Simulation summary

- ZrCu2In [Fm-3m], at 6 GPa: PET-OMAD-S (machine-learned potential) volume 15.2 Å³/atom [lab value: ZrCu2In (Fm-3m) at ambient pressure: volume 16.15 Å³/atom (diffraction)]
- In2BiSbSe4 [P2/m], under biaxial strain of -0.8% in the (001) plane: GGA-PBEsol energy relative to the unstrained cell 0.706 meV/atom, mean in-plane stress, positive in tension -0.535 GPa
- Mg2In [Immm]: HSE density of states within about 0.2 eV of the Fermi level 0.309 states/eV per atom, mean Fermi velocity 12.11 10⁵ m/s, shear modulus (Hill average) 18.06 GPa, Young's modulus (Hill average) 47.45 GPa, Poisson's ratio (Hill average) 0.313, longitudinal speed of sound in a polycrystal 4.102 km/s
- TiTaCu [P4/nmm], at 6 GPa: GGA-PBEsol (remark: without LO-TO splitting) highest zone-center phonon 274 cm-1
- RbBaSb [P4/nmm]: DD-r²SCANH calculated smallest direct gap 2.042 eV
- Sn2S2SeTe [P3m1], under uniaxial strain of +1% in the [1-100] direction: rVV10 volume 26.7 Å³/atom
- WRuAl [P3_112]: SevenNet-l3i5 (machine-learned potential) volume 14.9 Å³/atom
- MgSc3Co2 [P4/mmm]: GGA-PBEsol shear modulus (Hill average) 40.06 GPa, Young's modulus (Hill average) 102.0 GPa, elastic constant C11 168.3 GPa, elastic constant C12 37.32 GPa, elastic constant C13 55.99 GPa, elastic constant C33 76.73 GPa
- SiO2 [P6_322]: HSE volume 15.9 Å³/atom [lab value: SiO2 (P3221): volume 12.56 Å³/atom (diffraction)]
- NbRuPtAl [I-4m2]: HSE lowest optical phonon at the zone centre (negative if imaginary) 131.1 cm⁻¹
- LaBiAl2O6 [Imm2], -1.5% uniaxial strain along [100]: GGA-PBEsol volume 10.7 Å³/atom
- Y4Zr4PbSb3 [I4mm]: GGA-PBEsol formation energy -0.79 eV/atom
- La8AgAuAl2 [I4/mmm]: GGA-PBEsol bulk modulus 38 GPa
- BeZnSeTe [Pmm2], under uniaxial strain of +1.2% in the [001] direction: PET-MAD-S 1.6 (machine-learned potential) mean lattice thermal conductivity at 300 K 19.07 W/(m K), mean lattice thermal conductivity at 300 K with a single isotope of each element 20.69 W/(m K)
- AuSiAs [R3m], under uniaxial strain of +3% in the [11-20] direction: r²SCAN lattice constant a 3.660 Å, lattice constant c 17.63 Å, density 7.182 g/cm³, mean distance to the nearest neighbour 2.332 Å, shortest distance from Au to its first shell of neighbours 2.313 Å, longest distance from Au to its first shell of neighbours 2.488 Å
- Na4BeAs2 [R-3m]: HSE calculated smallest direct gap 1.419 eV
- HgZn3Te4 [R3m]: DD-RSH-CAM calculated band gap 1.45 eV
- Cu2InAlTe2Se2 [P1]: LDA electron effective mass 0.05 m_e
- Ru2GaAl [Fm-3m], in the Co2GaAl lattice: r²SCAN calculated band gap 0.00 eV
- Ti2AlSi [P4/mmm]: N12 lowest optical phonon at the zone centre (negative if imaginary) 275.6 cm⁻¹
- SrSnO3 [Cmcm], -0.8% uniaxial strain along [100]: CHGNet 0.3.0+D3(BJ) (machine-learned potential) energy relative to the unstrained cell 0.548 meV/atom, uniaxial stress, positive in tension -1.651 GPa
- RuIn3 [P4_2/mnm]: PET-OMAD-S+D3(BJ) (machine-learned potential) (remark: without LO-TO splitting) highest zone-center phonon 266 cm-1
- Cu2ZnSnSe3Te [Cm], +2.4% biaxial strain in the (001) plane: GGA-PBEsol lowest optical phonon at the zone centre (negative if imaginary) 53.43 cm⁻¹
- Mg5ZnO6 [P-6m2], at 4 GPa: r²SCAN calculated smallest direct gap 3.569 eV
- Ca2PdSe [R-3m]: MACE-MPA-0 (machine-learned potential) (remark: without LO-TO splitting) highest zone-center phonon 217 cm-1
- Mg2Rh3In [Cmmm], under uniaxial strain of -2.25% in the [100] direction: r²SCAN longest distance from Rh to its first shell of neighbours 2.742 Å, mean transverse strain 0.675 %
- V3Ir5 [Amm2]: HSE volume 13.5 Å³/atom
- Ca2Rh3As [R-3m]: r²SCAN+D3(BJ) formation energy -0.77 eV/atom
- TlAuI2 [C2/m]: SCAN+rVV10 volume 39.9 Å³/atom
- La2PtAl [Amm2]: GGA-PBEsol Poisson's ratio (Hill average) 0.446, longitudinal speed of sound in a polycrystal 3.044 km/s, transverse speed of sound in a polycrystal 0.952 km/s, elastic Debye temperature 109.1 K
- As2Se3 [C2/m]: PBEsol+D3(BJ) volume 21.7 Å³/atom [lab value: volume 23.13 Å³/atom (diffraction)]
- YSO [Cmce]: HISS calculated smallest direct gap 3.649 eV